DFT (LDA) gives rutile germanium oxide in P4₂/mnm (remark: without LO-TO splitting) an ω_max(Γ) of 837 cm⁻¹. Experimentally, it has a highest zone-centre phonon of 870 cm⁻¹ (rutile, single crystal, B2g, Raman).

DFT-PBEsol gives tantalum(V) oxide in Cmmm (remark: without LO-TO splitting) an ω_max(Γ) of 855 cm⁻¹.

PET-MAD-S 1.6 (machine-learned potential) predicts that Ti₄TaW₃C₄ in Cm (remark: without LO-TO splitting) has an ω_max(Γ) of 733 cm⁻¹.

DFT-PBE gives rhombohedral potassium hexafluoroarsenate(V) (uniaxial strain ∥ [112̄0]: +3%) (remark: without LO-TO splitting) an ω_max(Γ) of 641 cm⁻¹. As measured, unstrained KAsF6 (R-3) has a highest zone-centre phonon of 703 cm⁻¹ (powder, infrared absorption).

MACE-MPA-0+D3(BJ) (machine-learned potential) gives PbBi2ZrO6 in R3 (remark: without LO-TO splitting) an ω_max(Γ) of 558 cm⁻¹.

SevenNet-l3i5 (machine-learned potential) predicts that a 2D sheet of TiSTe (-1% in-plane biaxial strain) (remark: without LO-TO splitting) has an ω_max(Γ) of 316 cm⁻¹.

MACE-MPA-0 (machine-learned potential) gives CuInSSe in Pmm2 (remark: without LO-TO splitting) an ω_max(Γ) of 262 cm⁻¹.

PET-OMat-S (machine-learned potential) gives Nb₂TiC in P6₃/mmc (remark: without LO-TO splitting) an ω_max(Γ) of 591 cm⁻¹.